Simulation summary

Cu2GeO2 (C2/c) by MACE-MPA-0 (machine-learned potential) => bulk modulus 57 GPa
orthorhombic zinc metatitanate (Pna2_1), -1.5% (001) biaxial strain by rigid-ion Morse (force field) (remark: doubtful) => volume 9.8 Å³ per atom
ferroelectric LiNbO3 (R3c), -1% uniaxial strain along [11-20] by DFT-PBEsol => hole mass (harmonic mean over directions) 1.829 m_e, energy relative to the unstrained cell 0.654 meV/atom, uniaxial stress, positive in tension -1.737 GPa
tetragonal Na2HgO2 (I4/mmm), +0.8% (001) biaxial strain by DFT (LDA) => computed smallest direct gap 1.658 eV
rhombohedral GeSiCSn (R3m), -3% (0001) biaxial strain by PET-OMat-S (machine-learned potential) => energy relative to the unstrained cell 22.67 meV/atom, mean in-plane stress, positive in tension -6.398 GPa
ZrNiSi2 (Pmn21), -3% uniaxial strain along [001] by DFT (LDA) => computed band gap 0.00 eV
tetragonal NaSr2SiI (P4mm), -2% [001] uniaxial strain by WC => computed band gap 0.00 eV
TaSTe (R3m) by SCAN (remark: doubtful: it includes the strain energy of another functional's geometry) => formation energy -0.70 eV per atom
ZrMoRu2N2 (P4mm), at 8 GPa by DFT (LDA) => lattice constant a 2.940 Å, lattice constant c 8.286 Å, density 9.678 g/cm³, mean distance to the nearest neighbour 2.043 Å, change in volume -2.919 %
WPdGe (P4/nmm) by PET-OMAD-S (machine-learned potential) => lowest optical phonon at the zone centre (negative if imaginary) 74.46 cm⁻¹
monoclinic BaNi2GeAs (C2/m), C2/m-type order, 44% pairs of dissimilar atoms by PET-OMat-S (machine-learned potential) => formation energy -0.56 eV per atom
hexagonal La2AgCuSi2 (P-6m2), +0.8% [0001] uniaxial strain by DFT-PBEsol => mean transverse strain -0.196 %
cubic Sc3AlN4 (P-43m), -0.75% [110] uniaxial strain by GW (G0W0@PBE) => computed smallest direct gap 3.491 eV
trigonal ScGaAlN3 (P3m1) by DFT-PBE => density 5.119 g/cm³, mean distance to the nearest neighbour 2.125 Å, lattice constant a 3.051 Å, lattice constant c 7.392 Å, mean distance from the Ga site to its 6 nearest neighbours 2.150 Å
hexagonal Eu6CdIn (P-6m2) by DFT-PBEsol (remark: doubtful) => density of states within about 0.2 eV of the Fermi level 1.656 states/eV per atom, spin polarisation near the Fermi level 19.45 %
Pt3Te2, nanosheet by DFT-PBE => work function 3.92 eV
triclinic silicon dioxide (P1) by DFT-PBEsol => lattice constant a 4.938 Å, lattice constant b 7.112 Å, lattice constant c 7.118 Å, density 1.927 g/cm³, mean distance to the nearest neighbour 1.622 Å, shortest distance from Si to its first shell of neighbours 1.611 Å; vs measured: density = 2.281 g/cm³ (α-tridymite, triclinic (pseudo-orthorhombic))
Mg4ZnO5 (R-3m), -1.5% uniaxial strain along [0001] by DFT-PBEsol => lattice constant a 2.997 Å, lattice constant c 35.97 Å, density 4.318 g/cm³, mean distance to the nearest neighbour 2.100 Å, shortest distance from O to its first shell of neighbours 2.087 Å, longest distance from O to its first shell of neighbours 2.128 Å
tetragonal Ca2FeMoBi4 (P-4m2), under 6 GPa pressure by DFT-PBE => change in volume -9.752 %
orthorhombic Ge3HfSn2S9 (Cmmm) by PET-OMat-S (machine-learned potential) (remark: without LO-TO splitting) => highest zone-center phonon 392 cm⁻¹
rhombohedral TiSi3O8 (R3m) by DFT (LDA) => formation energy -3.14 eV per atom
trigonal MoSSe (P3m1), -0.75% (0001) biaxial strain by GFN1-xTB (tight binding) (remark: doubtful: it relaxed to a cell whose proportions differ from the given one's by over 8%) => volume 18.8 Å³ per atom
hexagonal Ta2HfN3 (P-6m2) by LAK => formation energy -1.05 eV per atom
InS (P63/mmc), at 2 GPa by PET-OMat-S+D3(BJ) (machine-learned potential) => shear modulus (Hill average) 22.38 GPa, Young's modulus (Hill average) 57.69 GPa, elastic constant C11 90.59 GPa, elastic constant C12 29.24 GPa, elastic constant C13 24.16 GPa, elastic constant C33 75.71 GPa
cubic AlBiO3 by AM05 => volume 10.5 Å³ per atom
Ni2MnIn (Pm-3m) by DFT-PBE => volume 14.0 Å³ per atom; vs measured: Ni2MnIn (Fm-3m): volume = 14.01 Å³/atom (diffraction)
orthorhombic Zr2GeSiO8 (Cmm2) by SevenNet-l3i5 (machine-learned potential) => formation energy -2.58 eV per atom
orthorhombic W2MoVS8 (Pmm2), +1% [001] uniaxial strain by PBE+D3(BJ) => longest distance from Mo to its first shell of neighbours 2.392 Å, mean transverse strain -0.163 %
hexagonal HfTi3AlN3 (P-6m2) by PET-OMat-S (machine-learned potential) => bulk modulus 185 GPa
In3GaP2As2 (Cm), +0.8% biaxial strain in the (010) plane by WC => energy relative to the unstrained cell 1.240 meV/atom, mean in-plane stress, positive in tension 0.938 GPa
tetragonal KScHf2O6 (P4/mmm) by MACE-MPA-0 (machine-learned potential) => volume 13.5 Å³ per atom
monoclinic NiSnV2O8 (C2/m) by DFT-PBE => volume 12.8 Å³ per atom